DFT results

| formula | symmetry | case | theory | remark | result | measured |
|---|---|---|---|---|---|---|
| InGaS$_{3}$ | No. 8 | -0.75% biaxial strain in the (010) plane | HSE06@PBE | - | computed lowest direct bandgap 2.242 eV | unstrained InGaS3 (P61): band gap 2.73 eV (imaging spectroscopic ellipsometry) |
| Sc$_{2}$GeSiO$_{7}$ | No. 8 | - | WC | doubtful | reciprocal of the direction-averaged inverse hole effective mass 3.073 m₀ | - |
| hcp Lu | - | - | DFT-r2SCAN | - | cell volume per atom 29.2 Å3/atom | volume 29.69 Å³/atom (diffraction) |
| RbMg$_{2}$AsSe | No. 119 | -1% biaxial strain in the (001) plane | DFT-HSE06 | - | computed lowest direct bandgap 1.531 eV | - |
| BiSb3Te6 | R3m | - | PBE+D3(BJ) | - | cell volume per atom 32.0 Å3/atom | - |
| MgCdZnSe$_{3}$ | No. 156 | on the lattice of MgCdZnS3 | PBE+D3(BJ) | - | computed VBM–CBM gap 1.50 eV | - |
| Pb$_{2}$GeSe$_{3}$ | No. 164 | - | DFT-PBEsol | - | a 4.172 Å; cell length c 10.34 Å; theoretical density 7.711 g/cm^3; average nearest-neighbor distance 2.929 Å; min. Pb–1NN distance 3.027 Å; longest Pb bond length in the first coordination shell 3.037 Å | - |
| Co$_{5}$Pt$_{2}$Cu | No. 156 | +0.5% biaxial strain in the (0001) plane | DFT-PBEsol | - | magnetic moment 1.11 μB/atom | - |
| α-quartz SiO$_{2}$ | - | -0.5% biaxial strain in the (0001) plane | DFT-PBE | - | cell volume per atom 13.3 Å3/atom | unstrained SiO2 (P3121): volume 12.58 Å³/atom (diffraction) |
| KNbO$_{3}$ | No. 99 | - | DFT-PBEsol | - | electron effective mass 0.39 m₀ | - |
| cubic PbTiO$_{3}$ | - | started as Pm-3m | DFT-PBE | - | computed VBM–CBM gap 1.68 eV | - |
| Hf2NbO6 | P-3m1 | - | MACE-MPA-0 (machine-learned potential) | - | arithmetic mean of the Voigt and Reuss shear moduli 101.2 GPa; VRH Young's modulus 269.9 GPa; C$_{11}$ 414.0 GPa; C$_{12}$ 180.4 GPa; C$_{13}$ 234.0 GPa; C$_{33}$ 324.7 GPa | - |
| HfZrSSe$_{3}$ | No. 156 | +1.5% biaxial strain in the (0001) plane | GW (G0W0 from PBE) | - | computed lowest direct bandgap 1.674 eV | - |
| MgCoTe$_{2}$ | No. 115 | - | DFT-r2SCAN | not the ground state; doubtful | magnetic moment 0.70 μB/atom | - |
| MgCdSe2 | R3m | - | DFT-r2SCAN | - | computed lowest direct bandgap 2.018 eV | - |
| BaSrZrTiO$_{6}$ | No. 25 | -0.75% uniaxial strain along [001] | DFT-PBE | - | ΔE vs. the undeformed cell 0.426 meV atom⁻¹; stress along the uniaxial loading direction (positive for tension) -1.099 GPa | - |
| Na$_{4}$HgP$_{2}$ | No. 166 | - | DFT-PBEsol | - | frequency of the lowest Γ-point optical mode (negative values denote imaginary frequencies) 42.12 cm-1 | - |
| GeSe | - | sheet, +1% biaxial strain in its plane | DFT (LDA) | - | frequency of the lowest Γ-point optical mode (negative values denote imaginary frequencies) 76.32 cm-1 | - |
| ZrWTi$_{2}$C$_{4}$ | No. 166 | +3% biaxial strain in the (0001) plane | DFT-PBEsol | - | out-of-plane strain normal to (0001) -1.910 % | - |
| Bi$_{2}$S$_{3}$ | - | sheet, +2.4% biaxial strain in its plane | DFT-PBE | - | ionization energy 6.53 eV | - |
| Ce$_{3}$ZrO$_{8}$ | No. 123 | started as P-4m2 | SevenNet-0+D3(BJ) (machine-learned potential) | - | ΔE (vs. P4/mmm phase) 0.00 meV atom⁻¹ | - |
| CaMnF$_{4}$ | No. 140 | +1.2% biaxial strain in the (001) plane | DFT-PBE | - | magnetic moment 0.83 μB/atom | - |
| NbMoN$_{2}$ | No. 164 | - | PBE+SOC | - | DOS near E$_{F}$ (about ±0.2 eV) 0.403 states/eV per atom | - |
| CrMnV$_{2}$O$_{8}$ | No. 12 | +1% biaxial strain in the (001) plane | DFT (LDA) | - | a 8.143 Å; length of lattice vector b 5.562 Å; cell length c 5.936 Å; theoretical density 4.162 g/cm^3; average nearest-neighbor distance 1.740 Å; min. Cr–1NN distance 1.891 Å | - |